First-principles data

With DFT-PBE, we obtain for AuCoVY [No. 38] an average DOS within approximately ±0.2 eV of the Fermi level of 0.711 states/eV per atom and an average Fermi velocity of 2.303 10⁵ m/s. Calculations on Pd2GeBi [No. 8] (5 GPa) with RPBE yield an average DOS within approximately ±0.2 eV of the Fermi level of 0.332 states/eV per atom. With DFT-PBE, we obtain for VNi12Ga3 [P4/mmm] an E_form of -0.30 eV per atom. Experimentally, AlN (F-43m) has a highest zone-centre phonon of 646 cm⁻¹ (film, infrared spectroscopic ellipsometry). With DFT-PBE, we obtain for cubic AlN [No. 216] (+1% (111) biaxial strain) (remark: without LO-TO splitting) a maximum zone-center phonon frequency (no LO-TO splitting) of 628 cm^-1. In the lab, InGaO3 (P63/mmc) shows a volume of 11.42 Å³/atom (diffraction). Calculations on InGaO3 [P63/mmc] with PBE+D3(BJ) yield a cell volume per atom of 12.0 Å3/atom. With DFT-PBEsol, we obtain for Ge2CO6 [No. 5] (-0.8% (001) biaxial strain) a lattice parameter a of 7.628 angstrom, a length of lattice vector b of 4.901 angstrom, a c of 5.312 angstrom, a density of 4.236 g/cm^3, an average nearest-neighbor distance of 1.548 angstrom and a d_min(C–first shell) of 1.395 angstrom. Experimentally, GaV4S8 (rhombohedral lacunar spinel, R3m) has an ordered moment of 0.22 μB (for V, 1.5 K, powder neutron diffraction). Calculations on GaV4S8 [No. 216] with DFT-r2SCAN yield an average DOS within approximately ±0.4 eV of the Fermi level of 0.322 states/eV per atom, a spin polarization around the Fermi energy of -30.63 % and a maximum atom-resolved spin moment of 1.310 μ_B. Calculations on gamma-AlTi (6 GPa) with PET-OMAD-S (machine-learned potential) yield a cell volume per atom of 15.0 Å3/atom. Calculations on GaSc6InN8 [C2/m] with DFT-r2SCAN yield a hole effective mass (harmonic mean over directions) of 0.389 m0. Calculations on ZnCo6GeC2 [No. 123] (+1.6% (001) biaxial strain) with DFT (LDA) yield a perpendicular strain ε⊥ along the (001) normal of -1.003 %. With WC, we obtain for 1:2 ordered perovskite Nb2MgBa3O9 (5 GPa) a conduction-band effective mass of 0.69 m0. With DFT (LDA), we obtain for NbTaCs2O6 [No. 225] (2.5 GPa) a cell volume per atom of 13.3 Å3/atom. In experiments on MnCO3 (R-3c), the ordered moment is 5 μB (calcite, for Mn). Calculations on rhodochrosite (MnCO3) with SCAN yield a maximum atom-resolved spin moment of 4.566 μ_B. With DFT-PBE, we obtain for SnMn12Ti3 [No. 8] a cell volume per atom of 12.5 Å3/atom. Calculations on VTi2HfSe8 [No. 47] with DFT-HSE06 yield a magnetization M of 0.11 μ_B/atom. Calculations on BiInAu4 [No. 146] with WC yield a calculated band gap of 0.00 eV.